{"compound": "tetragonal KZnAsO4", "space_group": "I-4", "method": "r²SCAN+rVV10", "volume [Å³/atom]": 17}
{"compound": "orthorhombic CaLaSn2", "space_group": "Amm2", "method": "r2SCAN meta-GGA", "volume [Å³/atom]": 31}
{"compound": "monoclinic ordered AgAlTe0.5S1.5", "space_group": "C2", "method": "r²SCAN+rVV10", "volume [Å³/atom]": 23}
{"compound": "cubic Li2AgAl", "space_group": "F-43m", "measured": "volume = 16.00 Å³/atom (diffraction)", "method": "r2SCAN meta-GGA", "volume [Å³/atom]": 15}
{"compound": "rhombohedral UHf4C5", "space_group": "R-3m", "method": "r²SCAN+rVV10", "volume [Å³/atom]": 13}
{"compound": "cubic Ne63Cl", "space_group": "Fm-3m", "method": "rev-vdW-DF2", "volume [Å³/atom]": 22}
{"compound": "cubic Sc4RhIn3", "space_group": "Im-3m", "method": "r2SCAN meta-GGA", "volume [Å³/atom]": 21}
{"compound": "orthorhombic AgAu2InSb2", "space_group": "Cmcm", "method": "r²SCAN+rVV10", "volume [Å³/atom]": 23}
{"compound": "orthorhombic Ba2ZnSb2", "space_group": "Ibam", "measured": "volume = 35.37 Å³/atom (200 K, diffraction)", "method": "r2SCAN meta-GGA", "volume [Å³/atom]": 36}
{"compound": "rhombohedral ScAl2CON", "space_group": "R-3m", "method": "r2SCAN meta-GGA", "volume [Å³/atom]": 11}
{"compound": "tetragonal Nb3Ga2", "space_group": "P4/mbm", "measured": "volume = 16.77 Å³/atom (diffraction)", "method": "r²SCAN+rVV10", "volume [Å³/atom]": 17}
{"compound": "trigonal Zr36N", "space_group": "P-3m1", "system": "spin polarization neglected", "method": "r2SCAN meta-GGA", "volume [Å³/atom]": 23}
{"compound": "ScInS3", "space_group": "Cmc21", "method": "optB86b-vdW", "volume [Å³/atom]": 23}
{"compound": "KCa26O27", "space_group": "Fm-3m", "method": "r²SCAN0", "volume [Å³/atom]": 14}
{"compound": "hexagonal Ge2Sb2Te5", "method": "HSE06+D3", "volume [Å³/atom]": 29}
{"compound": "monoclinic Bi2MgSnO6", "space_group": "P21/c", "method": "r2SCAN meta-GGA", "volume [Å³/atom]": 13}